Benchmark for NaCuTe (P4/nmm)

Lattice constant c
- experiment: 7.11 Å (diffraction)
- calculated, DFT-PBEsol: 7.07 Å
- calculated, DFT-PBE: 7.149 Å

Volume
- experiment: 22.73 Å³/atom (diffraction)
- calculated, r²SCAN+rVV10: 22.07 Å³/atom
- calculated, PET-OMAD-S (machine-learned potential): 22.08 Å³/atom
- calculated, DFT-r2SCAN: 22.53 Å³/atom
- calculated, HSE06+D3: 20.86 Å³/atom
- calculated, DFT-PBEsol: 22.03 Å³/atom
- calculated, PBE+SOC: 23.15 Å³/atom
- calculated, PET-OMat-S (machine-learned potential): 22.93 Å³/atom
- calculated, DFT (LDA): 20.95 Å³/atom
- calculated, DFT-HSE06: 22.97 Å³/atom
- calculated, r²SCANh: 22.55 Å³/atom
- calculated, DFT-PBE: 23.12 Å³/atom

Lattice constant a
- experiment: 4.38 Å (diffraction)
- calculated, DFT-PBEsol: 4.324 Å
- calculated, DFT-PBE: 4.409 Å